Lattice constant a, by material and method

### C4H12Cl2CoN20 (P4nc)
| source | value | notes |
|---|---|---|
| r2SCAN | 9.471 Å | calculated |
| expt. | 9.739 Å | 153 K, diffraction |

### CoCr2O4 spinel
| source | value | notes |
|---|---|---|
| PBE0 | 8.328 Å | calculated |
| HSE06 | 8.329 Å | calculated |
| r2SCAN | 8.318 Å | calculated |
| PBEsol | 8.232 Å | calculated |
| PBE | 8.342 Å | calculated |
| expt. | 8.336 Å | spinel |
| expt. | 8.328 Å | cubic spinel, ceramic, X-ray diffraction |
| expt. | 8.335 Å | cubic spinel, ceramic, powder diffraction |
| expt. | 8.34 Å | H1_1 (spinel type), diffraction |

### Pd2Si (P-62m)
| source | value | notes |
|---|---|---|
| PBE | 6.535 Å | calculated |
| HSE06 | 6.439 Å | calculated |
| LDA | 6.415 Å | calculated |
| HSEsol | 6.402 Å | calculated |
| PBEsol | 6.468 Å | calculated |
| expt. | 6.528 Å | Fe2P type |
| expt. | 6.493 Å | Fe2P type |
| expt. | 6.496 Å | diffraction |
| expt. | 6.49 Å | C22 |

### Ba2Nb5O9 (P4/mmm)
| source | value | notes |
|---|---|---|
| PBEsol | 4.151 Å | calculated |
| r2SCAN | 4.179 Å | calculated |
| expt. | 4.172 Å | X-ray diffraction |
| expt. | 4.17 Å | diffraction |
| expt. | 4.171 Å | diffraction |

### TeO3 (R-3c)
| source | value | notes |
|---|---|---|
| PBEsol | 4.965 Å | calculated |
| HSE06 | 4.959 Å | calculated |
| r2SCAN | 4.936 Å | calculated |
| PBE | 5.05 Å | calculated |
| expt. | 4.896 Å | diffraction |
| expt. | 4.908 Å | diffraction |
| expt. | 4.9 Å | powder X-ray diffraction |
| expt. | 4.901 Å | powder X-ray diffraction |

### ThAu2In (Fm-3m)
| source | value | notes |
|---|---|---|
| r2SCAN | 7.145 Å | calculated |
| expt. | 7.07 Å | diffraction |

### NaMoO2 (R-3m)
| source | value | notes |
|---|---|---|
| r2SCAN | 2.836 Å | calculated |
| PBEsol | 2.826 Å | calculated |
| expt. | 2.92 Å | α-NaFeO2 type |

### Heusler Ni2NbGa (Fm-3m)
| source | value | notes |
|---|---|---|
| HSE06 | 5.927 Å | calculated |
| vdW-DF2 | 6.132 Å | calculated |
| PBEsol | 5.91 Å | calculated |
| rev-vdW-DF2 | 5.957 Å | calculated |
| PBE | 5.989 Å | calculated |
| expt. | 5.958 Å | Cu2MnAl type |
| expt. | 5.956 Å | experimental value quoted from Waki et al. |